crystal, symmetry, case, functional, remark, result, lab value
LaPtIn, No. 189, -, PET-MAD-S 1.6 (machine-learned potential), -, volume 23.9 Å^3/atom, -
ZrPtSi2, No. 31, -, DFT (PBEsol), -, electronic density of states near the Fermi level (within about 0.4 eV) 0.330 states/eV per atom, -
(010)-oriented monoclinic HfO2 surface, No. 14, slab thickness = 7.8 Å, DFT (PBE), -, calculated band gap 1.86 eV, "bulk HfO2 (monoclinic, P21/c): band gap = 5.7 eV"
In3PAsSb, Cm, -, DFT-LDA, doubtful: it includes the strain energy of another functional's geometry, heat of formation -0.15 eV/atom, -
In3AlN4, Pm, "C substituting for N (next to 1 Al and 3 In), 1 in 16", DFT-LDA, -, calculated ε(lowest unoccupied) − ε(highest occupied) 0.000 eV, -
ordered AlP0.8As0.2, No. 82, -, HSE06@PBE, -, calculated E_g (direct) 2.657 eV, -
Ni3Fe, I4/mmm, "(100) surface, 7.1 Å film", DFT (PBEsol), -, total magnetic moment per atom 1.24 μB/atom, -
(010)-oriented YSc5N6 surface, No. 65, slab thickness = 6.8 Å, r2SCAN meta-GGA, -, E_vac − E_VBM 3.87 eV, -
(101)-oriented ZnIn2 surface, No. 140, slab thickness = 8.6 Å, DFT-LDA, -, electronic density of states near the Fermi level (within about 0.2 eV) 0.479 states/eV per atom, -
2H β-GaSe, -, "neutral Se(i) center, 32-atom simulation cell, Ga-rich chemical potentials", PBE+D3(BJ), -, E_f 1.99 eV, -
Hf2CSi, Pmn21, "(100) surface, 6.4 Å film", DFT (PBE), doubtful: it includes the strain energy of another functional's geometry, γ_surf 2.06 J m⁻², -
(111)-oriented L12 MgAg3 surface, -, slab thickness = 4.7 Å, DFT (PBEsol), doubtful, electronic density of states near the Fermi level (within about 0.2 eV) 0.336 states/eV per atom, -
(11-20)-oriented Al2CTe surface, No. 160, slab thickness = 9.1 Å, DFT (PBE), doubtful: it includes the strain energy of another functional's geometry, γ_surf 0.36 J m⁻², -
Ta2C, -, "(10-10) slab, ~8 Å thick, outermost Ta replaced by W", DFT (PBE), -, electron work function 4.04 eV, -
ordered Zr0.5Ti0.5SeTe, No. 6, "As(Se) center (next to 2 Ti and 1 Zr), substituted fraction x = 1/8", PBE+D3(BJ), -, ΔE_sub 1.33 eV, -
LaCu2Si2, No. 139, "Ga(Si) center, substituted fraction x = 1/10", DFT (PBEsol), -, ΔE_sub 0.43 eV, -
YB4, P4/mbm, "(100) surface, 3.5 Å film", DFT (PBE), doubtful: it includes the strain energy of another functional's geometry, γ_surf 2.15 J m⁻², -
ZnMnTe2, P312, -, DFT-LDA, not the ground state, total magnetic moment per atom 1.06 μB/atom, -
NbVO5, Pmn21, -, DFT (PBE), -, unit-cell parameter a 3.722 Å; cell length b 4.111 Å; unit-cell edge length c 12.40 Å; theoretical density 3.917 g/cm³; average distance from each atom to its closest neighbor 1.770 Å; smallest interatomic separation 1.596 Å, -
ReRu, No. 156, -, WC, -, electronic density of states near the Fermi level (within about 0.4 eV) 0.754 states/eV per atom, -
(010)-oriented LuTaO4 surface, No. 7, slab thickness = 15.1 Å, revPBE, -, electron affinity 3.27 eV, -
(010)-oriented ordered RhSi0.5Ge0.5 surface, No. 26, slab thickness = 19.3 Å, DFT (PBE), doubtful: it includes the strain energy of another functional's geometry, γ_surf 2.11 J m⁻², -
Ru2Ir2CuAl3, No. 119, -, DFT (PBEsol), -, heat of formation -0.53 eV/atom, -
B20 RhGe, No. 198, "neutral Ge(Rh) center, 32-atom supercell", r2SCAN meta-GGA, -, average outward displacement of the defect's nearest neighbors 0.030 Å; largest atomic shift in the host crystal 0.202 Å, -
(100)-oriented TaNi3 surface, No. 59, slab thickness = 8.5 Å, DFT-LDA, -, electron work function 4.88 eV, -
LaBiPb2, No. 123, -, MACE-MPA-0 (machine-learned potential), -, heat of formation -0.50 eV/atom, -
Ti3SnS8, No. 164, -, DFT-LDA, doubtful: it includes the strain energy of another functional's geometry, heat of formation -1.23 eV/atom, -
HfSiC2, Cm, "Nb substituting for Hf (site 1 of 2), under -1.5% of biaxial strain in the (11-20) plane (on the ordered crystal's own axes), 1 in 8", r2SCAN meta-GGA, -, ΔE_sub 0.72 eV, -
Ga6P2NAs3, P31m, -, PBE+D3, -, calculated band gap 0.00 eV, -
ordered Si0.5Ge0.5C2N4, No. 215, -, PET-OMAD-S (machine-learned potential), doubtful: the cell and its end members may not have kept one structure, "E_mix (ref. SiC2N4 and GeC2N4, both Pn-3m) -0.810 meV/atom", -
GeBiSb3Te7, No. 156, "neutral Bi(Te) center (site 6 of 7), 36-atom supercell, referenced to the pure elements", DFT-LDA, doubtful: it includes the strain energy of another functional's geometry, E_f 1.09 eV, -
MoAl5, No. 167, -, DFT (PBE), -, unit-cell parameter a 4.952 Å; unit-cell edge length c 26.29 Å, "a = 4.951, c = 26.23 Å (diffraction)"